Computed values

Calculations on Mg2SSe in Fmmm with DFT-r2SCAN yield an average volume per atom of 19 Å^3/atom.
Calculations on TlSeS in P21/c, monoclinic with DFT-r2SCAN yield an average volume per atom of 30 Å^3/atom.
With PET-OMAD-S (machine-learned potential), we obtain for CdPb4S5 in I4, tetragonal an average volume per atom of 25 Å^3/atom.
With DFT-PBEsol, we obtain for Hf3Te4 in C2/m, monoclinic (under 4.5 GPa pressure) an average volume per atom of 24 Å^3/atom.
With PET-OMat-S (machine-learned potential), we obtain for AlIn2N2As in P3m1, trigonal (-1% biaxial strain parallel to (0001)) an average volume per atom of 18 Å^3/atom.
Calculations on BiInAg4 in F-43m, cubic with SevenNet-l3i5 (machine-learned potential) yield an average volume per atom of 21 Å^3/atom.
With r2SCAN+D3(BJ), we obtain for Ge10H16O5 in P1, triclinic (under 2 GPa pressure) an average volume per atom of 13 Å^3/atom.
With PET-OMat-S (machine-learned potential), we obtain for Al3FeSc4 in P4/mmm, tetragonal an average volume per atom of 18 Å^3/atom.
Calculations on zinc-blende InSb in F-43m (+0.8% biaxial strain in the (110) plane) with DFT-HSE06 yield an average volume per atom of 35 Å^3/atom. Experiment gives unstrained InSb (F-43m) a volume of 34.12 Å³/atom (diffraction).
With PET-OMat-S (machine-learned potential), we obtain for CoTi6S2 in P-62m, hexagonal an average volume per atom of 15 Å^3/atom.
Calculations on SiO2 in P6322, hexagonal (under uniaxial strain of -1.6% in the [0001] direction) with DFT-HSE06 yield an average volume per atom of 16 Å^3/atom. When unstrained SiO2 (P3221) is measured, the volume is 12.57 Å³/atom (diffraction).
Calculations on hexagonal YSF with DFT (LDA) yield an average volume per atom of 19 Å^3/atom. Experiment gives it a volume of 19.75 Å³/atom (diffraction).
Calculations on 1T-HfS2 with optB88-vdW yield an average volume per atom of 22 Å^3/atom.
With DFT-r2SCAN, we obtain for Cd3Zn3S5Se in P1, triclinic an average volume per atom of 23 Å^3/atom.
Calculations on Sn2ZrS2Se4 in Cm, monoclinic with PET-OMat-S+D3(BJ) (machine-learned potential) yield an average volume per atom of 24 Å^3/atom.
With r2SCAN+rVV10, we obtain for Sb3AsP12 in R3m, rhombohedral an average volume per atom of 22 Å^3/atom.